DFT results

Heusler Ag2LiSn [Fm-3m, cubic], point defect Cd_Ag, 1/16 substitution | PBE | lattice constant a: 6.707 Å | mean distance from the doped site to its 8 nearest neighbours: 2.965 Å | change in volume per atom: 1.010 %
CdS [I-4m2, tetragonal], point defect Mn_Cd, 12.5% Mn-doped, under +2% (001) epitaxial strain | PBE | lattice constant a: 4.275 Å | lattice constant c: 5.645 Å | mean distance from the doped site to its 4 nearest neighbours: 2.457 Å | change in volume per atom: -1.935 %
Al2PAs [Cm], Sn substituting for As (site 3 of 3), 16.7% Sn | PBEsol | lattice constant a: 20.80 Å | lattice constant b: 3.929 Å | lattice constant c: 6.877 Å | mean distance from the doped site to its 4 nearest neighbours: 2.599 Å | change in volume per atom: 2.195 %
Mg3Zn2O5 [R-3m], N substituting for O (site 1 of 3), 1 in 20 | PBE | lattice constant a: 3.034 Å | lattice constant c: 37.14 Å | mean distance from the doped site to its 6 nearest neighbours: 2.141 Å | change in volume per atom: 0.355 %
SrCaW2O8 [I-4], Ta substituting for W (site 1 of 2), 1 in 4 | PBE | lattice constant a: 5.418 Å | lattice constant c: 11.78 Å | mean distance from the doped site to its 4 nearest neighbours: 1.881 Å | change in volume per atom: -0.172 %
S3SnTeTi [P3m1, trigonal] | PBE+D3(BJ) | lattice constant a: 3.604 Å | lattice constant c: 11.93 Å
Zn5S4Te [I-4m2] | r2SCAN | lattice constant a: 3.926 Å | lattice constant c: 27.49 Å | density: 4.569 g/cm³ | mean distance to the nearest neighbour: 2.377 Å | shortest distance between two atoms: 2.354 Å
Sb2Se3 [Pnma, orthorhombic] | PBE+D3(BJ) | lattice constant a: 11.68 Å | lattice constant b: 3.988 Å | lattice constant c: 11.32 Å [expt.: a = 11.775, b = 3.975, c = 11.626 Å (orthorhombic, 300 K, Pnma setting, powder XRD, on the paper's own axes)]
InO3Sc [P6_3/mmc, hexagonal], point defect Sn_In, 1/6 substitution | PBEsol | lattice constant a: 3.430 Å | lattice constant c: 12.56 Å | mean distance from the doped site to its 6 nearest neighbours: 2.177 Å | change in volume per atom: 0.967 %
reidite (O4SiZr) [I4_1/a, tetragonal] | PBE | lattice constant a: 4.772 Å | lattice constant c: 10.62 Å [expt.: a = 4.734, c = 10.51 Å (diffraction)]
AlCoMo2 [F-43m, cubic] | PBE | lattice constant a: 6.092 Å
MgO4Zn3 [P3m1, trigonal], point defect N_O (site 4 of 4), N doping level: 25% | PBEsol | lattice constant a: 3.210 Å | lattice constant c: 10.52 Å | mean distance from the doped site to its 4 nearest neighbours: 1.959 Å | change in volume per atom: -0.725 %